Calculated properties

crystal; symmetry; system; theory; mean atomic volume [Å^3/atom]; observed
trigonal LiAgI2; P3m1; -; r2SCAN; 34.3; -
cubic CsB6; Pm-3m; -; r2SCAN; 11.7; -
monoclinic MnPdO4; P2/m; -; r²SCAN+U; 9.8; -
tetragonal Hf4Os5Al; P4/mmm; -; r2SCAN; 16.4; -
Ruddlesden-Popper SrSm2Al2O7; -; -; r2SCAN; 11.4; -
rhombohedral Ag2ZrTeO6; R-3; -; r2SCAN; 12.3; -
scheelite-type strontium tungstate; -; -; r²SCAN+U; 14.7; -
orthorhombic K2AuP; Cmcm; -; r²SCAN+rVV10; 27.2; volume = 27.90 Å³/atom (diffraction)
Ag2CdSiTe3Se; P1; -; r2SCAN; 30.1; -
monoclinic AgSbTe; C2/m; -; r²SCANh; 29.8; -
tetragonal YAsO; P4/nmm; -; r²SCAN+rVV10; 15.9; -
orthorhombic Sc3HfN4; Cmmm; -; r2SCAN; 11.4; -
NiAs-type titanium monoantimonide; -; -; rev-vdW-DF2; 21.8; volume = 22.91 Å³/atom (diffraction)
Fe5CoAl6; P2/m; -; r2SCAN; 12.3; -
rhombohedral Ag6NiF12; R-3; -; r2SCAN; 14.1; -
Ti4MnRu3; P4/mmm; no spin; r2SCAN; 14.1; -